First-principles data

We ran vdW-DF-cx on Bi2OS2 in P4/nmm, tetragonal and found that its formation energy per atom is -0.7 eV atom⁻¹.
We ran HSE06 on molybdenum(IV) oxide (MoO2) in Pnma, orthorhombic and found that its formation energy per atom is -1.9 eV atom⁻¹. Measurements on MoO2 (P21/c) find a formation enthalpy of -587.9 kJ/mol (298 K, Kubaschewski thermochemical tables).
When kuksite (Pb3Zn3(TeO6)(PO4)2) is calculated with HSE06, the formation energy per atom is -1.7 eV atom⁻¹.
We ran optB86b-vdW on indium(II) telluride (InTe) in P63/mmc, hexagonal and found that its formation energy per atom is -0.3 eV atom⁻¹. As measured, InTe (I4/mcm) has a formation enthalpy of -17.2 kcal/mol (298 K).
We ran r2SCAN on ErZn3P3 in P63/mmc and found that its formation energy per atom is -0.7 eV atom⁻¹.
We ran r²SCAN+rVV10 on CaNi3Zn2 in P6/mmm and found that its formation energy per atom is -0.2 eV atom⁻¹.
We ran HSE06 on cadmium polonide (CdPo) in F-43m, cubic and found that its formation energy per atom is -0.4 eV atom⁻¹.
When Ni3ZnB2 in C2/m is calculated with r2SCAN, the formation energy per atom is -0.3 eV atom⁻¹.
We ran HSE06 on Ag2S3 in C2/c, monoclinic and found that its formation energy per atom is 0.0 eV atom⁻¹.
We ran PBEsol on ilmenite-type sodium niobium oxide in R-3, rhombohedral and found that its formation energy per atom is -2.6 eV atom⁻¹. As measured, NaNbO3 (rhombic, Pbcm) has a formation enthalpy of -1325 kJ/mol, or -2.747 eV/atom (298 K).
We ran HSE06+D3 on AgCuCdSiSe4 in I-4, tetragonal and found that its formation energy per atom is -0.4 eV atom⁻¹.
When RbSmSe4 in P4/nbm, tetragonal is calculated with r²SCAN+rVV10, the formation energy per atom is -1.4 eV atom⁻¹.
We ran r2SCAN on Sc3PdCu8 in P3m1, trigonal and found that its formation energy per atom is -0.3 eV atom⁻¹.
We ran r2SCAN on CuInSiSe4 in I-4 and found that its formation energy per atom is -0.5 eV atom⁻¹.
When Ba2V3O8(OH) in P21/m, monoclinic is calculated with r²SCAN+U, the formation energy per atom is -2.7 eV atom⁻¹.
We ran r²SCANh on SrTa6O16 in Cm, monoclinic and found that its formation energy per atom is -3.2 eV atom⁻¹.
When RuIr2 in Immm, orthorhombic is calculated with r2SCAN, the formation energy per atom is 0.0 eV atom⁻¹.
When Sc4In2O9 in P-3c1 is calculated with PBE0, the formation energy per atom is -3.0 eV atom⁻¹.
When Zr3TiN4 in P-3m1, trigonal is calculated with r2SCAN, the formation energy per atom is -1.9 eV atom⁻¹.
We ran r2SCAN on La2Pd4GaGe3 in P-4m2, tetragonal and found that its formation energy per atom is -0.9 eV atom⁻¹.
When ZnAl2GeN4 in I-42m, tetragonal is calculated with r²SCANh, the formation energy per atom is -1.0 eV atom⁻¹.
We ran r2SCAN on Pb2UO2(PO4)2 in P-1, triclinic and found that its formation energy per atom is -2.5 eV atom⁻¹.
When NaZn2InTe4 in I-42m is calculated with HSE06, the formation energy per atom is -0.6 eV atom⁻¹.
When HoCo2Ge2 in I4/mmm, tetragonal is calculated with r2SCAN, the formation energy per atom is -0.6 eV atom⁻¹.
When LaMgCu in P-62m, hexagonal is calculated with r2SCAN, the formation energy per atom is -0.2 eV atom⁻¹.
When Sr4Se3S in Pm-3m, cubic is calculated with r²SCAN+rVV10, the formation energy per atom is -2.4 eV atom⁻¹.
We ran HSE06 on LiBiSiO4 in Pnma, orthorhombic and found that its formation energy per atom is -2.1 eV atom⁻¹.
We ran r²SCAN+rVV10 on praseodymium orthogallate (PrGaO3) in Pnma, orthorhombic and found that its formation energy per atom is -3.0 eV atom⁻¹.
We ran r²SCANh on MgHgSe2 in I-42d, tetragonal and found that its formation energy per atom is -0.9 eV atom⁻¹.
When Y2O2(O2) in C2/m is calculated with r2SCAN, the formation energy per atom is -3.2 eV atom⁻¹.
We ran r²SCAN+rVV10 on Ca4Au3Sb in Im-3m, cubic and found that its formation energy per atom is -0.9 eV atom⁻¹.
When BaSb2O(BO3)2 in P63/m, hexagonal is calculated with r²SCAN+rVV10, the formation energy per atom is -2.2 eV atom⁻¹.